Computed values

* Bi2Se2S (R3m): HSE06 (remark: doubtful: it includes the strain energy of another functional's geometry) ΔEf -0.34 eV atom⁻¹
* Mn4CdGaC2 (P-6m2): PBEsol ΔEf -0.13 eV atom⁻¹
* GaBP2 (P3m1), under biaxial strain of +0.8% in the (11-20) plane: PBEsol E_strained − E_unstrained 1.841 meV per atom, half-trace of the in-plane stress tensor (compression negative) 2.247 GPa
* Ag2PdO2 (Immm): LDA lowest optical phonon frequency at Γ (imaginary shown as negative) 34.34 cm⁻¹
* SrO4 (C2/c): r²SCAN smallest first-neighbour distance of strontium 2.577 Å, distance from Sr to its farthest first-shell neighbor 2.946 Å
* TiTaNiGa5 (P4/mmm), on the lattice of TiTaNiAl5: HSE06 (remark: doubtful) bulk modulus B0 128 GPa
* PbV2O6 (P-31m), on the lattice of CaV2O6: vdW-DF-cx density of electronic states g(E) within roughly 0.2 eV on either side of the Fermi level 0.148 states/eV per atom
* Fe3Si (Fm-3m), uniaxial ε_[111] = -4.5%, ε⊥ = 0: r²SCAN net spin moment 1.53 Bohr magnetons per atom; vs measured: unstrained Fe3Si (Fm-3m): saturation moment per atom 1.2 μB (saturation magnetization)
* Ru2CoAgAl6 (Amm2), under 20 GPa pressure: AM05 density of electronic states g(E) within roughly 0.2 eV on either side of the Fermi level 0.344 states/eV per atom
* Rb2Sc2Bi2S (I4/mmm): PBEsol density of electronic states g(E) within roughly 0.2 eV on either side of the Fermi level 0.254 states/eV per atom
* Ti2V2SSe7 (P3m1): r2SCAN+D3(BJ) spin polarization around the Fermi energy 13.33 %, maximum local spin moment 1.157 μ_B
* TiAu4 (Pnma), +1.5% biaxial strain parallel to (001), zero out-of-plane strain: HSE06 calculated VBM–CBM gap 0.00 eV
* Y4Al5Zn (Amm2), under uniaxial strain of -0.5% in the [100] direction: HSE06 calculated VBM–CBM gap 0.00 eV
* KTlInF7 (Amm2): SevenNet-l3i5 (machine-learned potential) atomic volume 16.6 A^3/atom
* La2Ni4Sb2CN (C2/m), +1.5% uniaxial strain along [010]: r²SCAN distance from N to its farthest first-shell neighbor 1.889 Å, mean strain normal to the load axis -0.484 %
* ZrTiVN3 (P3m1), -4.5% biaxial strain in the (11-20) plane: PBEsol+DMFT calculated VBM–CBM gap 0.00 eV
* BeCN2 (I-42d), under biaxial strain of +1.5% in the (001) plane: HSE06 cell length a 7.874 Å, cell length c 4.990 Å, volumetric mass density 2.105 g/cm^3, nearest-neighbor distance averaged over all atoms 1.347 Å, smallest first-neighbour distance of carbon 1.219 Å, distance from C to its farthest first-shell neighbor 1.219 Å
* YGaO3 (P4mm): r2SCAN+D3(BJ) electron effective mass 0.36 mₑ
* Pt2Se3 (R-3m), -3% biaxial strain parallel to (0001), zero out-of-plane strain: r2SCAN+D3(BJ) nearest-neighbor distance averaged over all atoms 2.455 Å, smallest first-neighbour distance of selenium 2.411 Å, distance from Se to its farthest first-shell neighbor 2.492 Å
* Mg3Hg3S4Se2 (P3m1): PET-OMAD-S (machine-learned potential) stiffness matrix element C44 12.01 GPa, isotropic Poisson ratio (VRH) 0.378, polycrystalline longitudinal sound velocity 3.675 km s⁻¹, polycrystalline shear wave velocity 1.630 km s⁻¹, θD^el 187.1 K
* VWMn4 (P-3m1): r²SCAN (remark: doubtful: a missing or small moment may come from starting with too little spin, or none) ΔEf 0.19 eV atom⁻¹
* Ca3Fe2O5Br2 (I4/mmm), under biaxial strain of -3% in the (001) plane: r2SCAN+D3(BJ) atomic volume 15.1 A^3/atom
* TaCo2 (Fd-3m), under uniaxial strain of -4.5% in the [111] direction: EAM (force field) E_strained − E_unstrained 19.05 meV per atom, stress along the uniaxial loading direction (positive for tension) -10.42 GPa
* Ca2MnO3 (Immm), under uniaxial strain of +3.6% in the [010] direction: rigid-ion Morse (force field) atomic volume 13.1 A^3/atom